Calculated properties

Formula & Space group & Functional & Atomic volume [Å³ per atom] & experiment \\
\hline
Ag$_{4}$Au$_{2}$Ga & #65 & DFT-r2SCAN & 18.4 & - \\
Li$_{4}$ZrF$_{8}$ & #62 & DFT-r2SCAN & 9.8 & volume 10.03 Å³/atom (293 K, diffraction) \\
MnThBr & #164 & r2SCAN+rVV10 & 27.6 & - \\
Rb2KAsO4 & I-42m & DFT-r2SCAN & 20.6 & - \\
Y2Au6Al3 & R-3c & DFT-r2SCAN & 19.2 & - \\
NaAg2Bi3Se6 & C2/m & r2SCAN+rVV10 & 24.9 & - \\
K$_{3}$Ce$_{2}$NpN$_{6}$ & #12 & DFT-r2SCAN & 17.4 & - \\
Zr$_{5}$VRu$_{4}$ & #123 & DFT-r2SCAN & 17.7 & - \\
Mg$_{2}$ZrCu$_{9}$ & #166 & DFT-r2SCAN & 13.8 & - \\
Sr$_{2}$Ca$_{2}$Au$_{3}$ & #166 & DFT-r2SCAN & 29.1 & - \\
CuScZrSe$_{4}$ & #74 & DFT-r2SCAN & 23.3 & - \\
SrAg3In9 & C2/m & DFT-r2SCAN & 24.3 & - \\
AuScO3 & Cmmm & DFT-r2SCAN & 12.9 & - \\
PuRuGaH$_{2}$ & #63 & DFT-r2SCAN & 12.5 & - \\
C6H8Cl2N4O8 & P21/c & r2SCAN+rVV10 & 9.8 & volume 10.38 Å³/atom (223 K, diffraction) \\
Na2S5 & Pba2 & DFT-r2SCAN & 22.8 & Na2S5 (Pnma): volume 23.19 Å³/atom (diffraction) \\
Cs$_{2}$SrPbBr$_{6}$ & #123 & r2SCAN+rVV10 & 41.1 & - \\
EuB3O6 & C2/c & DFT-r2SCAN & 10.0 & volume 9.87 Å³/atom (293 K, diffraction) \\
Sc$_{5}$ZrPd$_{4}$ & #123 & DFT-r2SCAN & 19.0 & - \\
Tl$_{4}$TeBrF & #11 & r2SCAN+rVV10 & 30.8 & - \\
C22H16O2 & P1 & r2SCAN+rVV10 & 9.4 & - \\
ScIrBi & F-43m & DFT-r2SCAN & 22.3 & - \\
Cs2CeCl8 & C2/m & r2SCAN+rVV10 & 34.4 & - \\
Na$_{2}$AuTeI$_{6}$ & #1 & r2SCAN+rVV10 & 38.1 & - \\
NbWS$_{4}$ & #6 & r2SCAN+rVV10 & 18.7 & - \\
ZnHfTeO$_{6}$ & #163 & DFT-r2SCAN & 11.8 & - \\
Hf$_{6}$Ga$_{2}$As & #189 & DFT-r2SCAN & 19.5 & - \\
Y$_{3}$Mg$_{3}$RhAl$_{2}$ & #189 & DFT-r2SCAN & 22.8 & - \\
YbNiGa4 & Cmcm & DFT-r2SCAN & 16.6 & - \\
Sc$_{6}$Zn$_{2}$Al & #71 & DFT-r2SCAN & 21.4 & - \\
V$_{2}$NiPt$_{3}$ & #65 & DFT-r2SCAN & 13.9 & - \\
CsBeP & #129 & r2SCAN+rVV10 & 30.3 & - \\